DFT results

We ran PET-MAD-S 1.6 (machine-learned potential) on KTiPBr2 [P-6m2] (on the lattice of KHfPBr2) and found that its elastic constant C44 is 19.64 GPa and its Poisson's ratio (Hill) is 0.339. We ran PBE on Ru₂La₂I [P6₃/mmc, #194] and found that its V/N is 29.2 Å³ per atom. We ran PBE on AlGaInP₃ [Imm2, #44] (remark: without LO-TO splitting) and found that its top zone-centre optical mode is 419 1/cm. When Co₆WTa [P6̄m2, #187] is calculated with MACE-MPA-0 (machine-learned potential), the elastic constant C44 is 90.26 GPa, the Poisson's ratio (Hill) is 0.304, the longitudinal acoustic velocity (polycrystalline average) is 5.590 km s⁻¹, the polycrystalline transverse sound velocity is 2.965 km s⁻¹ and the elastic Debye temperature θD is 431.9 K. When LaPt5 [P6/mmm] (+5.4% shear strain between [1-100] and [11-20]) is calculated with rSCAN (remark: doubtful), the DOS within ~0.2 eV of EF is 0.691 states/eV per atom. When ScTaO4 [P21] is calculated with SevenNet-0+D3(BJ) (machine-learned potential), the lowest optical phonon frequency at Γ (imaginary shown as negative) is 105.5 1/cm. When NbTaLi₂O₆ [P4/mmm, #123] is calculated with PBEsol, the E_f is -2.55 eV/atom. We ran PBE on a sheet of GaNbO2Se2 and found that its average nearest-neighbor distance is 2.092 angstrom, its distance between the outermost atomic planes is 2.783 angstrom, its unit-cell edge length a is 3.479 angstrom, its cell length b is 6.825 angstrom and its average O-site bond length (first coordination sphere) is 2.212 angstrom. We ran r2SCAN on CsLiCoF4 [P4/mmm] (at 1.5 GPa) and found that its magnetic moment per atom is 0.00 μ_B/atom. When Cu₅Nb [P6₃22, #182] is calculated with PBE, the E_f is 0.16 eV/atom. We ran PET-OMAD-S (machine-learned potential) on SnPbPt₁₀Si₂ [Pmmm, #47] and found that its E_f is -0.47 eV/atom. We ran HSE06@PBE on ordered In₀.₅Ga₀.₅N [Cm, #8] (-4.5% uniaxial deformation along [001]) and found that its computed minimum direct band gap is 1.522 eV. Experimentally, In0.5Ga0.5N (alloy, wurtzite, P63mc) has a band gap of 1.75 eV (film, 295 K, optical absorption).